HSE06@PBE gives monoclinic HfZrO$_4$ in P2$_1$/m, no. 11 a theoretical smallest direct gap of 6.341 eV.

PET-OMat-S (machine-learned potential) gives Sn4Te3S in Pm-3m a bulk modulus B of 37 GPa.

GGA-PBE gives Fe-site Ni in tetragonal SrFeCO$_2$ in P4/mmm, no. 123 (1 in every 6 substituted) an a-axis length of 4.054 Å, a unit-cell edge length c of 3.651 Å, a doped-site bond distance d$_{avg}$, averaged over the 6 nearest neighbours of 1.971 Å and a change in average atomic volume of 0.287 %.

DFT-LDA predicts that the (11-20) trigonal AgGaSeTe surface in P3m1, no. 156 (slab thickness = 7.7 Å) (remark: doubtful: the cells may differ in a second way, such as a distortion that only some of them made, so their differences needn't come from the stated change) has a CBM depth below vacuum of 4.6 eV.

PBE+D4 predicts that a neutral H interstitial in CaN2 in I4/mmm (24-atom cell, N-rich) (remark: doubtful: it includes the strain energy of another functional's geometry) has a formation energy E$_f$ of 0.8 eV.

GGA-PBEsol predicts that an atomically thin sheet of rhombohedral CuZnAsBr in R3m, no. 160 (2L) has an electronic density of states near the Fermi level (within about 0.2 eV) of 0.246 states/eV per atom.

PBE+D3(BJ) predicts that CdCl2 in R-3m has a volume per atom of 25 Å³ per atom. In the lab, it shows a volume of 24.94 Å³/atom (diffraction).

GGA-PBEsol predicts that the (100) orthorhombic InAlN$_2$ surface in Pna2$_1$, no. 33 (slab thickness = 8.6 Å) has a theoretical smallest direct gap of 1.202 eV. Experimentally, Al0.5In0.5N (alloy, wurtzite, P63mc) has an optical gap of 2.56 eV (film, sputtered on sapphire, degenerate n-type 10^20-10^21 cm-3, Burstein-Moss shifted).

PBEsol+D3(BJ) gives the (111) surface of cubic SrF2 in Fm-3m (6.7 Å film) a valence band maximum below the vacuum level of 7.4 eV. When SrF2 (Fm-3m) is measured, the ionisation energy is 10.96 eV (printed as work function, counted from valence band top).

PET-OMAD-S (machine-learned potential) predicts that tetragonal Ti$_2$AuCu in P4mm, no. 99 has an enthalpy of formation of -0.3 eV per atom.

BLYP predicts that Ru-site Ir in cubic LaRu$_4$P$_{12}$ in Im-3, no. 204 (1 in every 8 substituted) (remark: doubtful: it includes the strain energy of another functional's geometry) has an energy of substitution of -0.9 eV.

rev-vdW-DF2 gives a sheet of Ge2SSe in P21/m (3 layers) a cleavage energy E$_{cl}$ of 0.5 J m-2.

GGA-PBE gives the (111) surface of L12 TiZn3 in Pm-3m (8.9 Å film) a theoretical bandgap energy of 0.0 eV.

PET-OMat-S+D3(BJ) (machine-learned potential) predicts that monoclinic In$_5$GaTe$_2$Se$_4$ in Cm, no. 8 has an enthalpy of formation of -0.4 eV per atom.

GGA-PBEsol predicts that the (0001) hexagonal Mo$_3$TlSe$_3$ surface in P6$_3$/m, no. 176 (slab thickness = 4.5 Å) (remark: doubtful) has a workfunction of 4.5 eV.

GGA-PBE gives a neutral Si vacancy (site 1 of 4) in monoclinic Pt$_3$PdSi$_4$ in Pm, no. 6 (32-atom simulation cell, with respect to the elemental phases) a formation energy E$_f$ of 0.7 eV.

PET-OMAD-S+D3(BJ) (machine-learned potential) gives an atomically thin sheet of rhombohedral As$_2$Se$_3$ in R-3m, no. 166 (1L nanosheet) an enthalpy of formation of 0.0 eV per atom.

DFT-LDA predicts that the (010) beta-Ag$_2$Te surface in P2$_1$/c, no. 14 (slab thickness = 4.4 Å) has a theoretical bandgap energy of 0.2 eV. In experiments on bulk Ag2Te (α, monoclinic, P21/c), the band gap is 0.1 eV.

GGA-PBEsol predicts that the (100) surface of RuRh in C2 (5.7 Å film) has a surface formation energy of 3.1 J m-2.

MACE-MPA-0 (machine-learned potential) predicts that Al-site Zn (site 1 of 2) in trigonal InAl$_2$P$_3$ in P3m1, no. 156 (1 in every 8 substituted) has an energy of substitution of 0.6 eV.

vdW-DF-cx gives the (001) tetragonal In surface in I4/mmm, no. 139 (slab thickness = 20.2 Å) a workfunction of 4.0 eV. Experiment gives In (I4/mmm) a work function of 4.2 eV (clean surface in vacuum).

GGA-PBE predicts that the (11-20) hexagonal RhCo surface in P-6m2, no. 187 (slab thickness = 8.0 Å) has a surface formation energy of 2.3 J m-2.

r²SCAN+D3(BJ) gives an atomically thin sheet of monoclinic In$_4$TeSe$_2$S in Cm, no. 8 (1L nanosheet) a cleavage energy E$_{cl}$ of 0.2 J m-2.

DFT-LDA predicts that D03 Fe3Co in Fm-3m has a magnetization M of 2.4 μB/atom. When Fe3Co (phase not stated) is measured, the saturation moment per atom is 2.5 μB (approximate peak value of Fe-Co alloys near this composition).

GGA-PBE predicts that the (100) surface of NbV in Cmmm (8.0 Å film) has a mean nearest-neighbour (NN) spacing of 2.578 Å, a vertical distance between the film's topmost and bottommost nuclei of 6.226 Å and a closest atom–atom distance of 2.488 Å.

PET-MAD-S 1.6 (machine-learned potential) gives neutral antisite Ge on the Sn sublattice in monoclinic Sn$_2$GeSiO$_8$ in C2, no. 5 (24-atom simulation cell, with respect to the elemental phases) a formation energy E$_f$ of -0.9 eV.

LDA+U predicts that HfTiO4 in Pmc21 has a theoretical largest energy gap near the Fermi level of 3.120 eV and a theoretical HOMO-LUMO energy gap ΔE$_{HL}$ of 3.120 eV. In the lab, HfTiO4 (orthorhombic, Pbcn) shows an optical gap of 3.42 eV (film, annealed, indirect allowed transition, XPS Hf:Ti 0.38:0.62, optical absorption).

SevenNet-0 (machine-learned potential) predicts that the (010) monoclinic Ta$_4$WTiC$_6$ surface in C2/m, no. 12 (slab thickness = 4.7 Å) has a surface formation energy of 3.0 J m-2.

GGA-PBEsol gives an atomically thin sheet of CuSnO$_2$ a magnetization M of 0.1 μB/atom.

GGA-PBEsol predicts that a neutral Pd vacancy in PdTe2 in Pa-3 (24-atom cell) has an average nearest-neighbor outward relaxation at the defect site of -0.053 Å and a largest displacement magnitude among host-lattice atoms of 0.062 Å.

GGA-PBEsol predicts that the (0001) hcp Ag surface in P6$_3$/mmc, no. 194 (slab thickness = 4.7 Å) has a mean nearest-neighbour (NN) spacing of 2.841 Å, a vertical distance between the film's topmost and bottommost nuclei of 2.317 Å and a closest atom–atom distance of 2.841 Å.

GGA-PBEsol gives the (100) alpha-TiO surface (slab thickness = 16.7 Å) a workfunction of 3.3 eV. When TiO (phase not stated) is measured, the work function is 4.7 eV (photoemission spectroscopy).